Formula  Symmetry  System  Theory  Remark  Result  experiment
(112̄0) MoP surface  P6̄m2  9.7 Å thin film  PET-OMat-S (machine-learned potential)  -  surface energy per unit area 2.29 J m-2  -
(001) α-Sn surface  Fd3̄m  slab thickness 8.2 Å, H-passivated  PBEsol  -  E_vac − E_CBM 4.04 eV  -
GaInP₂  Cm  neutral interstitial phosphorus, supercell size: 36 atoms  HSE06  -  largest on-site spin moment 0.158 μ_B  -
Zn2SeTe  R3m  neutral Se interstitial, under +0.5% of biaxial strain in the (0001) plane ({111} on the underlying cubic axes), 28-atom cell  PBEsol  -  displacement d_max of the most displaced host atom 1.293 angstrom  -
Ba2InBi  Amm2  (110) surface, 5.4 Å film  PBE  -  mean NN distance 3.382 angstrom; film thickness (nucleus to nucleus) 3.813 angstrom; smallest interatomic separation 3.149 angstrom  -
CrMoSi₂  P2₁  -  PBEsol  -  smallest interatomic separation 2.318 angstrom  -
In3AsSb2  P-3m1  neutral As-on-In antisite (next to 6 Sb), 24-atom cell  r²SCAN+rVV10  -  DOS near EF (about ±0.4 eV) 0.444 states/eV per atom  -
PbSO3  Pnma  (001) surface, 10.2 Å film  PBEsol  -  mean NN distance 1.737 angstrom; film thickness (nucleus to nucleus) 9.609 angstrom; smallest interatomic separation 1.508 angstrom  -
B20 NiSi  -  -  PBE  -  volume per atom 11.5 A^3/atom  NiSi (Pnma): volume = 12.15 Å³/atom (diffraction)
Sn₂Ge₃Si₃  Cm  -  PBEsol  -  bulk modulus B0 67 GPa  -
C  -  substitutional phosphorus impurity in a sheet, dopant: P, 3.12%  PBE+D3  -  valence band maximum below the vacuum level 4.46 eV  -
NiCoSi₄  P4/mmm  -  PBE  doubtful: it includes the strain energy of another functional's geometry  formation energy from the elements -0.41 eV per atom  -
NbTaLiNaO₆  R3  -  vdW-DF-cx  doubtful: it includes the strain energy of another functional's geometry  formation energy from the elements -2.67 eV per atom  -
NiCoHfSi₂  I4̄m2  -  PBE  -  unit cell dimension a 3.735 angstrom; c lattice constant 9.696 angstrom; ρ 8.650 g/cm³; mean NN distance 2.382 angstrom; smallest interatomic separation 2.257 angstrom  -
SnHfO₄  Cmmm  -  PBE  -  computed lowest direct band-gap energy E_dir 2.162 eV  -
(110) Ti₂SiGe surface  P2/m  9.1 Å thin film  r2SCAN  -  DOS near EF (about ±0.2 eV) 0.684 states/eV per atom  -
(010) Ga₃As₂Sb surface  Imm2  12.3 Å thin film  revPBE  -  valence band maximum below the vacuum level 4.35 eV  -
ZnCdMgO₃  P3m1  neutral vacancy on the oxygen sublattice (next to 3 Mg and 1 Zn), 36-atom cell, μi = μi(pure element)  PBEsol  -  formation energy E_f 5.15 eV  -
(010) AlInPAs surface  Pm  18.4 Å thin film  PET-OMat-S+D3(BJ) (machine-learned potential)  -  surface energy per unit area 0.82 J m-2  -
(112̄0) ZnLi₂Si₃ surface  P3m1  8.1 Å thin film  PBEsol  doubtful: it includes the strain energy of another functional's geometry  surface energy per unit area 1.01 J m-2  -
Hf2Te3S3  Pm  sheet, 1 layer  PBE+D3(BJ)  -  mean NN distance 2.562 angstrom; height difference Δz between the highest and lowest atoms 6.500 angstrom; unit cell dimension a 3.677 angstrom; lattice constant b 5.863 angstrom  -
(101̄1) Zn₂CaSb₂ surface  P3̄m1  10.4 Å thin film  PBE  -  mean NN distance 2.756 angstrom; film thickness (nucleus to nucleus) 7.725 angstrom; smallest interatomic separation 2.616 angstrom  -
WTaS₄  P6̄m2  -  LDA  -  DOS near EF (about ±0.4 eV) 0.331 states/eV per atom  -
(112̄0) hexagonal La₂O₂S surface  -  6.1 Å thin film  PBE  -  computed lowest direct band-gap energy E_dir 2.309 eV  -